First-principles data

## Nb$_4$InC$_2$Se (#187), (11-20)-oriented surface, film thickness 6.5 Å
HSEsol results
electron work function: 3.95 eV

## Lu3Au3Sb4 (I-43d), Sc substituting for Lu, 1 in 12
DFT (r2SCAN) results
a-axis lattice constant: 9.780 Å
⟨d$_{NN}$⟩ (dopant site, 12-fold coordination): 3.236 Å
volume change per atom: -0.370 %

## Fe-Ga compound FeGa$_3$ (#136), point defect Cu$_{\mathrm{Ga}}$ (3-fold site), 1 of 24 replaced
DFT (r2SCAN) results
remark: doubtful
net spin magnetic moment per cell: 2 Bohr magnetons
maximum local spin moment: 1.560 Bohr magnetons

## Ti5Pd (P4/mmm), neutral Ti-on-Pd antisite, 24-atom cell, Ti-rich
r²SCAN+SOC results
remark: doubtful: it includes the strain energy of another functional's geometry
formation enthalpy: 1.14 eV

## In$_3$Al$_3$P$_5$Sb (#6), point defect Mg$_{\mathrm{In}}$ (next to 3 P and 1 Sb), 1 of 6 replaced
TASK results
remark: doubtful
calculated widest gap in the density of states around E$_F$: 0.828 eV

## Y-Sc compound YSc$_7$ (#225), neutral point defect Vac$_{\mathrm{Sc}}$ (next to 10 Sc and 2 Y), 32-atom cell, Y-rich growth conditions
hybrid DFT (HSE06) results
remark: doubtful: it includes the strain energy of another functional's geometry
formation enthalpy: 1.87 eV

## Mg-Zn-Ga compound Mg$_6$ZnGa (#38), point defect In$_{\mathrm{Ga}}$, 1 of 8 replaced
MACE-MPA-0 (machine-learned potential) results
substitutional energy: 0.04 eV

## ordered Mg$_{0.25}$Cd$_{0.75}$Te (#8), (010)-oriented surface, film thickness 11.5 Å
DFT (r2SCAN) results
calculated band gap E$_g$: 2.18 eV

## nickel gallium phosphide Ni$_7$GaP$_2$ (#139)
r²SCAN+rVV10 results
D(E) averaged from about 0.2 eV below to about 0.2 eV above E$_F$: 0.486 states/eV per atom

## Sn$_2$Si$_3$C$_2$Ge$_3$ (#119), (100)-oriented surface, film thickness 3.7 Å
hybrid DFT (HSE06) results
remark: doubtful
D(E) averaged from about 0.2 eV below to about 0.2 eV above E$_F$: 0.214 states/eV per atom

## lanthanum iridium boride La$_2$Ir$_5$B$_4$ (#69), neutral point defect Vac$_{\mathrm{Ir}}$ (site 1 of 3), 33-atom cell, chemical potentials of the pure elements
vdW-DF3-opt2 results
remark: doubtful: it includes the strain energy of another functional's geometry
formation enthalpy: 3.59 eV

## Nb-W-Mo compound NbWMo$_3$ (#107), (100)-oriented surface, film thickness 6.3 Å
DFT (PBEsol) results
electron work function: 4.07 eV

## Mn$_2$Cl$_2$BrI (#8), neutral point defect Vac$_{\mathrm{I}}$, simulation box of 24 atoms
optB88-vdW results
remark: doubtful: the moment doesn't fit the electron count, so bands are partly filled on this k-mesh
net spin magnetic moment per cell: 0.871 Bohr magnetons
maximum local spin moment: 4.577 Bohr magnetons

## Ir-Rh-Co-Al compound IrRhCoAl$_3$ (#99), point defect Pt$_{\mathrm{Ir}}$, 1 of 4 replaced
optPBE-vdW results
substitutional energy: 0.25 eV

## Ca-Ni-In compound CaNi$_2$In$_2$ (#12), (010)-oriented surface, film thickness 7.9 Å
HSE12s results
remark: doubtful: it includes the strain energy of another functional's geometry
surface energy σ: 1.00 J/m^2

## Pt$_3$TeSe$_5$ (#8)
r²SCAN+D3(BJ) results
cell volume per atom: 21.5 Å³/atom

## ytterbium iron germanide YbFeGe (#12)
DFT (r2SCAN) results
remark: doubtful
cell volume per atom: 18.6 Å³/atom
lab value: volume 18.36 Å³/atom (diffraction)

## AlB$_2$N$_3$ (#193), freestanding sheet, number of layers: 3
hybrid DFT (HSE06) results
EA: 1.48 eV

## La$_4$Ge$_2$As (#122)
HISS results
D(E) averaged from about 0.4 eV below to about 0.4 eV above E$_F$: 0.633 states/eV per atom

## β1-Ni$_3$Si, point defect Pt$_{\mathrm{Ni}}$, 1 of 24 replaced
PET-OMat-S (machine-learned potential) results
substitutional energy: 0.14 eV

## MgC2 (P42/mnm), (110) surface, 5.5 Å film
hybrid DFT (HSE06) results
calculated band gap E$_g$: 4.48 eV

## Zr3FeAl3Si2 (P-62m)
PET-OMat-S (machine-learned potential) results
lowest ω$_{opt}$(Γ) (< 0 if imaginary): 134.7 cm⁻¹

## Sc2PBi (R-3m), neutral P vacancy, 28-atom cell
DFT (r2SCAN) results
D(E) averaged from about 0.4 eV below to about 0.4 eV above E$_F$: 0.392 states/eV per atom

## inverse Heusler Fe$_2$NiGa, neutral point defect Ga$_{\mathrm{Fe}}$ (next to 4 Fe and 4 Ni), 32-atom cell, chemical potentials of the pure elements
rev-vdW-DF2 results
remark: doubtful: it includes the strain energy of another functional's geometry
formation enthalpy: -0.28 eV

## Sc-Co-Cu-In compound ScCoCuIn (#216), neutral point defect Co$_{\mathrm{In}}$, 32-atom cell, chemical potentials of the pure elements
DFT (PBEsol) results
formation enthalpy: 0.89 eV

## In$_3$GaAsSb$_3$ (#160), point defect Si$_{\mathrm{In}}$ (next to 3 As and 1 Sb), 1 of 12 replaced
hybrid DFT (HSE06) results
substitutional energy: 1.67 eV

## Sc$_5$BiSb$_3$Te (#8)
MACE-MPA-0 (machine-learned potential) results
incompressibility: 63 GPa

## magnesium chromium gallium sulfide Mg$_2$Cr$_3$GaS$_8$ (#166)
PBEsol+DMFT results
remark: not the ground state
maximum long-time d-shell magnetic moment in the paramagnetic phase: 3.134 Bohr magnetons
maximum instantaneous local moment of a d shell: 3.336 Bohr magnetons

## ThBrCl (P21/m), sheet, 1 layer
rev-vdW-DF2 results
D(E) averaged from about 0.2 eV below to about 0.2 eV above E$_F$: 0.478 states/eV per atom

## scandium cobalt chloride Sc$_7$CoCl$_{12}$ (#148), point defect Ti$_{\mathrm{Sc}}$ (next to 5 Cl and 1 Co), 1 of 14 replaced
r²SCAN+rVV10 results
net spin magnetic moment per cell: 1 Bohr magnetons
maximum local spin moment: 0.861 Bohr magnetons

## Mn-Sn compound MnSn$_2$ (#140), point defect Ca$_{\mathrm{Mn}}$, 25% Ca substitution
DFT (r2SCAN) results
D(E) averaged from about 0.4 eV below to about 0.4 eV above E$_F$: 0.521 states/eV per atom
spin polarisation of the electronic states near the Fermi level: -21.34 %
net spin magnetic moment per cell: 8.238 Bohr magnetons
maximum local spin moment: 3.816 Bohr magnetons

## Mg-Mn-Pd compound Mg$_4$MnPd$_5$ (#123), (110)-oriented surface, film thickness 6.4 Å
DFT (PBEsol) results
remark: not the ground state
net spin moment: 0.42 Bohr magnetons per atom